Simulation summary

the (111) ZrCu2Cd surface (space group Fm-3m) was studied in r2SCAN, where its surface energy per unit area equals 1.7 J m⁻². Na2NiFeO4 (space group Pc) was studied in r²SCAN+U (remark: the magnetic order is undecided), where its magnetization M equals 0.8 μ_B/atom. Within r²SCAN+U+rVV10, Hg3MnO2F6 (space group R-3m) is found to have a D_calc of 8.02 g/cc and an E_compound − E_competing phases of -34 meV per atom. Within PBE, SrGeN2 (space group I-42d) is found to have a D_calc of 5.30 g/cc, an E_compound − E_competing phases of -92 meV per atom and an E_coh of 4.49 eV atom⁻¹. LiCu5O8 (space group I-4m2) was studied in r2SCAN, where its calculated band gap equals 0.0 eV. Ca2GeSiN4 (space group I-4) was studied in r2SCAN, where its formation energy per atom equals -1.1 eV atom⁻¹. Within r2SCAN, Ni2AlSi (space group P2_1) is found to have a formation energy per atom of -0.6 eV atom⁻¹. SrLu2MgO5 (space group Cmcm) was studied in r2SCAN, where its magnetization M equals 0.0 μ_B/atom. MoNiP (space group P-62m) was studied in PBE, where its bulk modulus equals 240 GPa. MnScAlO4 (space group R3m) was studied in r²SCAN+U, where its energy gain of the lowest magnetic state found (collinear or noncollinear) over the trial's own order equals 11.1 meV per magnetic atom, its energy lowering due to spin noncollinearity with the structure frozen equals 14.4 meV per magnetic atom, its angle between the nearest non-collinear spins equals 120 deg, its noncollinear stabilization energy relative to the most stable collinear configuration equals 11.1 meV per magnetic atom, its noncoplanar energy gain ΔE vs. the lowest collinear or coplanar spin arrangement equals 0.0 meV per magnetic atom and its energy of the FM state above the lowest magnetic order (collinear or noncollinear) equals 123 meV per magnetic atom. Experiment gives TiNiGe (NiTiSi type, Pnma) a density of 7.11 g/cm³ (293 K, X-ray density, X-ray diffraction). TiNiGe (space group P63mc) was studied in r2SCAN, where its D_calc equals 7.01 g/cc, its E_compound − E_competing phases equals 354 meV per atom, its E_coh equals 4.80 eV atom⁻¹ and its electronic DOS g(E_F) equals 0.27 per eV per atom. Within r²SCAN+U, Ba2MnSiO6 (space group Pmc2_1) is found to have a formation energy per atom of -2.9 eV atom⁻¹. BaMg4GeAs2 (space group P4/mmm) was studied in HSE06, where its calculated E_g^dir equals 0.87 eV. Mn5FeC3 (space group Cm) was studied in r2SCAN, where its D_calc equals 6.66 g/cc, its E_compound − E_competing phases equals 47 meV per atom, its E_coh equals 4.87 eV atom⁻¹ and its electronic DOS g(E_F) equals 0.58 per eV per atom. Within a study of an altermagnet's splitting in HSE06 (with r²SCAN+U's k-mesh correction), Ni2(AsO4)F (space group I4_1/amd) is found to have an average altermagnetic spin splitting (HSE06) of 0.074 eV. Within vdW-DF3-opt2, SrBiO2Br (space group P2_1/m) is found to have a magnetization M of 0.0 μ_B/atom. Within r2SCAN, rubidium phosphide (space group Fm-3m) is found to have a formation energy per atom of -0.2 eV atom⁻¹. Mn2FeO4 (space group I4_1/amd) was studied in r²SCAN+U, where its D_calc equals 4.96 g/cc, its E_compound − E_competing phases equals 39 meV per atom and its electronic DOS g(E_F) equals 0.52 per eV per atom. Within PBE, Hg2Ge2B4O11 (space group C2) is found to have a formation energy per atom of -1.8 eV atom⁻¹. LuIr3 (space group Pm-3m) was studied in r2SCAN, where its atomic volume equals 16 Å3/atom. Zr3Ni4Sb4 (space group I-42m) was studied in HSE06, where its calculated band gap equals 0.8 eV. potassium sulfate (space group P6_3mc) was studied in r2SCAN, where its calculated band gap equals 5.5 eV. Within r2SCAN, NaTl2ScF6 (space group Fm-3m) is found to have a calculated E_g^dir of 4.97 eV. In the lab, CsVO3 (Pbcm) shows a volume of 19.11 Å³/atom (diffraction). cesium metavanadate (space group Pbcm) was studied in PBE, where its atomic volume equals 23 Å3/atom.